First-principles data

Compound, Symmetry, Case, Functional, Computed Eg (direct) [eV], experiment
orthorhombic Bi₂GeO₅, Cmc2₁, -, hybrid DFT (HSE06), 3.860, "Bi2GeO5 (orthorhombic, Cmc21): optical gap 3.35 eV (powder, nanostructure, from absorption edge near 370 nm, nanosheet microflowers, UV-vis diffuse reflectance)"
trigonal AlSiCN, P3m1, at 8 GPa, GW (G0W0@r²SCAN), 6.191, -
CdZn3Se4, P-4m2, -, hybrid DFT (HSE06), 2.007, "CdZn3Se4 (alloy, F-43m): band gap 2.46 eV (film, 15 K, photoluminescence)"
trigonal InGaBP₃, P3m1, -, MN15, 2.535, -
trigonal InGaSSe, P3m1, -1.5% biaxial strain in the (0001) plane, HSE06+D3(BJ), 1.766, -
Zr3GeO8, P-43m, on the lattice of Zr3SnO8, evGW0@r²SCAN, 5.805, -
orthorhombic CsRbLi₄BiSb, Pmm2, at 8 GPa, evGW@r²SCAN, 2.214, -
tetragonal LaLuCu₂O₂Se₂, P4mm, on the lattice of LaLuCu2O2Te2, DFT-PBEsol, 0.512, -
monoclinic PbZn₃S₂Se₂, Pm, on the lattice of HgZn3S2Se2, HISS, 2.755, -
tetragonal Ga₂ZnGeN₄, I-4, -, DFT (LDA), 1.782, "Ga2ZnGeN4 (alloy, P63mc): band gap 3.02 eV"
tetragonal CsKH₂Br₄, I422, on the lattice of CsKH2Cl4, r²SCANh, 5.913, -
Si3GeO8, R-3, -, HISS+SOC, 6.079, -